Simulation summary

crystal & symmetry & case & method & remark & calculated lowest direct bandgap [eV] & lab value \\
\hline
As$_4$HgIn$_4$Se (11-20) surface & R3m & t$_{film}$ = 8.6 Å & TM & - & 1.038 & - \\
defect wurtzite HC$_2$N$_3$ (110) surface & - & t$_{film}$ = 3.9 Å & GGA-PBEsol & - & 2.663 & - \\
Ag$_3$Te (0001) surface & P6$_3$/mmc & t$_{film}$ = 4.7 Å & HSE06 & - & 0.830 & - \\
PbCdZn2Se4 & I-4 & (100) surface, 9.2 Å film & GGA-PBEsol & - & 2.096 & - \\
Ba2MgBi2 & Ibam & - & HSE06 & - & 1.100 & - \\
ordered SnS$_{0.5}$Se$_{1.5}$ & Cm & - & GW (G0W0 from PBE) & - & 1.561 & - \\
KHBr2 & I4/mcm & (100) surface, 10.9 Å film & HISS+SOC & - & 5.938 & - \\
Br$_6$Hg$_3$Se$_2$Zr & P2$_1$/c & - & HSEsol & - & 2.996 & - \\
KRhSe$_2$ (10-10) surface & P-3m1 & t$_{film}$ = 16.5 Å & HISS+SOC & - & 1.855 & - \\
Pb$_4$Se$_2$SnTe$_3$ (010) surface & Imm2 & t$_{film}$ = 6.3 Å & HSE06 & - & 1.430 & - \\
Ga$_2$NP & Cm & - & r²SCAN+rVV10 & doubtful: the gap is so narrow that the bands may be crossed or inverted & 0.130 & - \\
Ag$_2$S$_3$ (100) surface & Fdd2 & t$_{film}$ = 9.0 Å & HISS & - & 2.038 & - \\
ordered In$_{0.8}$Ga$_{0.2}$P$_{0.8}$Sb$_{0.2}$ (010) surface & Imm2 & t$_{film}$ = 8.4 Å & HSE06 & - & 1.183 & - \\
BaCrO4 & Pnma & (100) surface, 9.0 Å film & HSEsol & - & 4.051 & bulk BaCrO4 (Pnma): optical gap = 2.63 eV (at an unstated temperature) \\
CaPtH4 & Immm & - & HSE06 & - & 2.537 & - \\
ordered In$_{0.25}$Al$_{0.75}$P$_{0.25}$As$_{0.75}$ & R3m & - & HSE06 & - & 2.370 & - \\
CaRb$_2$Se$_4$Sn$_2$ (010) surface & C2/m & t$_{film}$ = 8.3 Å & BLYP & - & 1.214 & - \\
PtSSi & - & film, in (100) orientation,, thickness of about 9 Å, with substitution of the outermost S by O & N12-SX & - & 0.990 & - \\
BeZnS2 & Pna21 & (100) surface, 9.3 Å film & HSE06 & - & 4.319 & - \\
scandium sesquitelluride (11-20) surface & R-3 & t$_{film}$ = 3.5 Å & HSE06 & - & 1.624 & - \\
ordered Hf$_{0.5}$Ti$_{0.5}$Se$_2$ & C2/m & freestanding sheet, number of layers: 2 & HSE12 & doubtful: the run may have ended in a false, metastable or unconverged electronic or spin state & 1.004 & - \\
SrHN & Pnma & (110) surface, 10.4 Å film & r²SCAN+D4 & - & 1.757 & - \\
BiLiSr (100) surface & Pnma & t$_{film}$ = 4.0 Å & HSEsol & doubtful: the cells may differ in a second way, such as a distortion that only some of them made, so their differences needn't come from the stated change & 1.327 & - \\
AgAsO$_4$Zn (100) surface & I-4 & t$_{film}$ = 7.5 Å & LDA & - & 1.185 & - \\
potassium hexafluoroarsenate(V) & C2/m & (010) face, t$_{film}$ = 11.5 Å & HSE06 & - & 8.348 & - \\
GaIr$_3$Sc$_2$ (10-10) surface & P-3m1 & t$_{film}$ = 3.8 Å & HSE06 & doubtful & 0.364 & - \\
ordered Mg$_{0.4}$Cd$_{0.6}$S$_{0.6}$Se$_{0.4}$ (11-20) surface & R3m & t$_{film}$ = 4.1 Å & HSE06 & - & 3.342 & - \\
HgS$_2$SeZn$_2$ & R3m & - & HISS & - & 1.401 & - \\
Al5P3As2 & Cm & (010) surface, 5.9 Å film & GGA-PBEsol & - & 0.513 & - \\
As$_2$BaCaZn (110) surface & Cmc2$_1$ & t$_{film}$ = 8.4 Å & HSEsol & - & 1.725 & - \\
Ga3Al2P4Sb & Imm2 & - & sX-LDA & - & 1.160 & - \\
silver(I) chloride (100) surface & P4$_2$/mnm & t$_{film}$ = 3.5 Å & HSE12 & - & 3.705 & bulk AgCl (Fm-3m): smallest direct gap = 5.15 eV (single crystal, direct transition at zone centre) \\